| Compound | Symmetry | Case | measured | Method | Remark | Result |
|---|---|---|---|---|---|---|
| Hf3ZrO8 | Pmm2 | +1.6% biaxial strain in the (001) plane | - | PBE | - | average volume per atom 11.6 Å³/atom |
| La3Sc2N5 | C2/m, monoclinic | external pressure of 6 GPa | - | PBEsol | - | longest Sc bond length in the first coordination shell 2.564 angstrom; ΔV/V0 -4.047 % |
| clinoenstatite (MgSiO3) | - | - | MgSiO3 (enstatite, Pbca): band gap 8.8 eV (300 K, normal-incidence specular reflectance) | HSEsol | - | calculated direct gap Eg,dir 6.613 eV |
| RbFe2S3 | Cmcm, orthorhombic | uniaxial [100] strain of +1.6% | - | PBE | - | calculated E_gap 0.00 eV |
| Ga4SbAs3 | P-43m, cubic | - | GaAs0.75Sb0.25 (alloy, F-43m): band gap 1.08 eV (film, 300 K, photoemission) | LDA | doubtful: the gap is so narrow that the bands may be crossed or inverted | calculated direct gap Eg,dir 0.046 eV |
| inverse spinel Mg2SnO4 | Imma | - | - | r²SCAN | - | bulk modulus B 147 GPa |
| SnSi7C8 | P3m1 | - | - | PBEsol | - | vt (polycrystal) 6.463 km s⁻¹; θD^el 954.5 K |
| HfSi3O8 | Fmm2, orthorhombic | external pressure of 1.5 GPa | - | PET-OMat-S (machine-learned potential) | - | average volume per atom 20.4 Å³/atom |
| Mn3NiN | P4/mmm, tetragonal | uniaxial [110] strain of +1% | unstrained Mn3NiN (Pm-3m): volume 11.74 Å³/atom (diffraction) | PET-OMat-S (machine-learned potential) | - | average volume per atom 11.2 Å³/atom |
| CaRuN2 | R3m | - | - | PBE | - | near-Fermi-level density of states (DOS, window half-width ≈ 0.2 eV) 0.422 states/eV per atom; mean Fermi velocity ⟨vF⟩ 2.858 10⁵ m/s |
| InGaP2 | P3m1, trigonal | P3m1 ordering, 25% unlike pairs | Ga0.5In0.5P (alloy, F-43m): band gap 1.85 eV (direct) | WC | - | calculated E_gap 0.70 eV |
| TiCrN2 | R-3m | - | - | LDA | - | net spin moment 0.49 μ_B/atom |